Calculated properties

Formula; Symmetry; System; Theory; Remark; Magnetic moment [Bohr magnetons per atom]; lab value
AuCrSe2; No. 160; -; LDA; -; 0.75; -
ZrMn2O6; P-31m; at 2.5 GPa; HSE; not the ground state; 0.67; -
MnNi3Ga2; No. 164; -0.75% equibiaxial strain in (0001); PBEsol+SOC; -; 0.65; -
FeIr2Rh2; No. 8; -; SOGGA; not the ground state; 0.54; -
Co8RhPt; No. 83; -; WC; -; 1.47; -
PrInSe2; No. 38; -; MVS; -; 0.53; -
D03 Fe3Ge; -; +2% equibiaxial strain in (110); r2SCAN+rVV10; -; 1.84; unstrained Fe3Ge (Fm-3m): saturation moment per atom = 1.323 μB (saturation magnetisation)
MnIn; No. 191; -; HISS; -; 2.12; -
manganese aluminum; No. 221; -1% equibiaxial strain in (111); r2SCAN+SOC; -; 1.63; -
RuNO2F6; No. 65; at 4.5 GPa; r2SCANh; -; 0.30; -
MnFeAgAl3; No. 139; -; LDA; -; 0.36; -
lanthanum cobaltite; No. 74; using the LaAlO3 cell parameters; r²SCAN; -; 0.28; LaCoO3 (phase not stated): saturation moment per atom = 0.12 μB (10 K, tensile-strained epitaxial film on LSAT(110), magnetization curve)
IrWO4; I41md; -; vdW-DF-C09; -; 0.00; -
SrMnGe; No. 129; -; PBEsol+SOC; -; 0.72; -
ruthenium(III) bromide; No. 12; -; WC; -; 0.25; -
MgNiO2; Pmmm; -4.5% uniaxial strain along [001], other dimensions held; PBEsol+U; -; 0.00; -
Mn5Pb; No. 65; -; optB86b-vdW; -; 0.54; -
Hf2TaVS4Se4; No. 12; -; optB88-vdW+SOC; -; 0.16; -
Ni2GeO4; Fd-3m; +2% biaxial strain in the (001) plane, other dimensions held; mTASK; -; 0.57; -
Tl2VF6; Fm-3m; +1.6% uniaxial strain along [111]; PBEsol+SOC; -; 0.11; -
VMn3Sn2C2; No. 156; using the VMn3Ga2C2 cell parameters; r²SCAN; -; 0.78; -
FrRuCl6; R-3; -; r²SCAN; not the ground state; 0.38; -
Ca2CrO4; No. 139; -; GGA-PBEsol; -; 0.27; -
C15 TaCo2; Fd-3m; -; HSE; -; 1.68; -
Nb2IrCo3; No. 166; using the Zr2IrCo3 cell parameters; GGA-PBEsol; -; 0.32; -
CaGd2InS; No. 123; -; BLYP+U; not the ground state; 2.91; -
Fe3Rh4Ge; No. 123; at 8 GPa; r2SCAN+rVV10; -; 1.58; -
FeCo4; No. 166; -; HSE; -; 2.22; Fe0.2Co0.8 (alloy): saturation moment per atom = 1.95 μB
Ni4Ag; R-3m; -; HISS; -; 0.74; -
B2 TiCo; -; -; LDA; -; 0.06; -
LiFeO6Cl; No. 149; -; TM; -; 0.22; -
Cu2FeCl4; No. 121; -; GGA-PBEsol; -; 0.00; -